| compound | space group | system | theory | remark | result | lab value |
|---|---|---|---|---|---|---|
| CuSbS3 | R-3, #148 | - | r2SCAN+rVV10 | - | theoretical band gap 0.29 eV | - |
| ordered In0.5Ga0.5N | I-42d, #122 | - | a search for surface states (r2SCAN) | may differ on a face or cut of like energy | theoretical in-gap extent of unoccupied surface states below the bulk CBM 0.00 eV; theoretical extension of filled surface states into the gap from the valence band edge 0.10 eV; theoretical energy range of the band gap covered by surface states 0.10 eV | - |
| La2CoGaO6 | Pmma | - | r2SCAN+rVV10 | - | total magnetic moment per atom 0.00 μB/atom | - |
| zirconium(IV) sulfide | P-3m1, #164 | temperature: 300, carriers: electrons, doping: 19 | strained cells' stresses (r2SCAN+rVV10) | - | longitudinal elastic constant supplied to AMSET 72 GPa | - |
| Ga5Sc3O12 | Ia-3d, #230 | - | HSE06 | without LO-TO splitting | top zone-centre optical mode 804 cm⁻¹ | - |
| Zr4BN3 | Cmmm, #65 | (201)-oriented surface | r²SCAN | - | E_vac − E_F 2.84 eV | - |
| Ruddlesden–Popper TiPrNaO4 | - | - | r²SCAN | 4f moments left out | total magnetic moment per atom 0.00 μB/atom | - |
| cubic PTO | Pm-3m, #221 | - | HSE06 | - | theoretical min. direct gap 2.74 eV; bandgap calculated with spin–orbit coupling (SOC) 2.69 eV | - |
| InCdDy | P-62m, #189 | - | r²SCAN | 4f moments left out | total magnetic moment per atom 0.00 μB/atom | - |
| monazite-type thorium orthosilicate | - | (011)-oriented surface | r2SCAN+rVV10 | - | semilocal EA 2.02 eV; ionization potential (semilocal DFT) 7.43 eV | - |
| ordered Cd0.25Zn0.75O | P3m1, #156 | - | a fit to the RPA's screening (on r2SCAN's bands) | - | screening wavenumber 1.35 Å⁻¹ | - |
| TaMnIr2 | P4/mmm | - | r²SCAN | - | average volume per atom 14.8 Å3/atom | - |
| Mo5Ta | C2/m, #12 | - | r²SCAN | - | elastic shear modulus 120 GPa; modulus of elasticity in tension 311 GPa | - |
| Ge4As2Te7 | R-3m, #166 | - | r2SCAN+D4 | - | enthalpy of formation 0.00 eV/atom | - |
| Ti5Te | C2/m, #12 | - | PBEsol | - | average volume per atom 17.2 Å3/atom | - |
| Sn2BeMgP4 | I-4, #82 | - | the study of doping limits (r2SCAN, against HSE06's band edges) | - | n-type doping limit (E_CBM − E_F) 0.22 eV; VBM-referenced Fermi energy at the hole-doping limit 0.59 eV | - |
| ordered CuGaTe1.5Se0.5 | C2, #5 | - | r2SCAN+rVV10 | - | K_0 61 GPa | - |
| Cd4Te2SeS | I-42m | interstitial F | the study of a defect (r2SCAN+rVV10, against HSE06's band edges) | - | defect formation energy (DFE) with E_F at the center of the band gap, under defect-favoring growth conditions 0.46 eV; formation energy of the interstitial with the Fermi level at midgap, referenced to the pure element -2.82 eV | - |
| PbSb2O6-type calcium metaantimonate | - | - | r²SCAN | - | K_0 110 GPa | - |
| AlAuTi | P63/mmc, #194 | - | r²SCAN | - | enthalpy of formation -0.55 eV/atom | - |
| ZnAl2GeN4 | I-42m | (110) surface | r2SCAN+rVV10 | - | surface formation energy 2.48 J m-2 | - |
| PdCoZr4 | P4/mcc, #124 | - | r²SCAN | - | theoretical density 7.64 g/cm³; decomposition energy (negative if stable) 19 meV per atom; atomisation energy per atom 5.60 eV/atom; N(E_F) 1.07 per eV per atom | - |
| AlFeMn | P4/nmm, #129 | (110)-oriented surface | r²SCAN | - | surface formation energy 1.71 J m-2 | - |
| Sn2Ca6O | Fm-3m, #225 | (110)-oriented surface | r²SCAN | - | surface formation energy 0.72 J m-2 | - |
| La2CoPtO6 | P21/c | - | r2SCAN+U | - | average volume per atom 12.6 Å3/atom | - |
| VAgCs2S4 | Fddd, #70 | - | an optimally tuned hybrid (PBE-based) | - | tuned short-range exact-exchange mixing parameter 30.6 %; spread of the Wannier function used for tuning 7.91 Å² | - |
| NaV4O8 | Cm | - | r²SCAN | - | theoretical density 4.14 g/cm³; decomposition energy (negative if stable) 52 meV per atom; atomisation energy per atom 5.84 eV/atom | - |
| rutile TiO2 | P42/mnm | - | r²SCAN | - | average volume per atom 10.4 Å3/atom | volume 10.41 Å³/atom (diffraction) |
| ordered Sr0.8Ca0.2O | R-3m, #166 | - | r²SCAN | - | theoretical density 4.75 g/cm³; decomposition energy (negative if stable) 18 meV per atom; atomisation energy per atom 5.34 eV/atom | - |
| Ta3Mo | Immm | - | r²SCAN | - | average volume per atom 17.4 Å3/atom | - |
| ordered Ba0.2Sr0.8O | R-3m, #166 | - | r²SCAN | - | total magnetic moment per atom 0.00 μB/atom | - |
| Zn2PbGeN4 | Pmn21, #31 | - | HSE06 | - | average volume per atom 12.8 Å3/atom | - |